DFT results

tetragonal Lu₂ScInN₄ [P4/mmm]
functional: r2SCAN meta-GGA
calculated density: 9.158 g cm⁻³
average nearest-neighbour interatomic distance: 2.337 Å
lattice constant a: 4.685 Å
unit cell dimension c: 4.675 Å
mean distance between the lutetium site and the 6 closest atoms: 2.341 Å

orthorhombic HfSiC₂ [Pmc2₁], biaxially strained by -3.6% in the (001) plane
functional: B3LYP
calculated band-gap energy: 1.43 eV

trigonal InGa₃AsSb₃ [P3m1]
functional: revTPSS
remark: doubtful: it includes the strain energy of another functional's geometry
enthalpy of formation: -0.07 eV per atom

trigonal Hf₃ZrC₂S₂ [P3m1]
functional: DFT (PBEsol)
calculated band-gap energy: 0.00 eV

BaZn4Ge2Si [P4/mmm]
functional: SevenNet-l3i5 (machine-learned potential)
atomic volume: 20.4 Å³/atom

trigonal ZnHg₂SeTe₂ [P3m1]
functional: DFT (PBEsol)
enthalpy of formation: -0.24 eV per atom

α-cristobalite SiO₂ [P4₁2₁2], biaxially strained by +2% in the (110) plane
functional: r2SCAN meta-GGA
remark: without LO-TO splitting
highest phonon wavenumber at q = 0 (without LO–TO splitting): 1210 cm⁻¹
lab value: unstrained SiO2 (P41212): highest zone-centre phonon = 1196 cm⁻¹ (powder, infrared spectroscopy)

monoclinic SnTaSbO₆ [C2]
functional: HSEsol
remark: doubtful: it includes the strain energy of another functional's geometry
excess enthalpy over a mechanical mixture of C2/c SnSb₂O₆ and C2/c SnTa₂O₆: -15.33 meV per atom

chalcostibite CuSbS₂ [Pnma], uniaxial ε_[010] = -2.4%, ε⊥ = 0
functional: HSE06 hybrid DFT
average nearest-neighbour interatomic distance: 2.340 Å
minimum distance from Cu to its nearest neighbors: 2.306 Å
first-shell Cu bond distance (max.): 2.322 Å

cubic Mg₃ZnO₄ [Pm-3m], biaxially strained by +1% in the (001) plane
functional: revTPSS
ΔE vs. the undeformed cell: 1.265 meV per atom
avg. in-plane stress (+ = tension): 3.004 GPa

zincite (ZnO)
functional: MACE-MPA-0 (machine-learned potential)
highest zone-center phonon frequency of the computed cell: 506.8 cm⁻¹

NbNi2Ag [P4/mmm]
functional: r²SCAN+rVV10
electronic density of states near the Fermi level (within about 0.2 eV): 0.732 states/eV per atom
mean carrier speed at the Fermi energy: 3.909 10⁵ m/s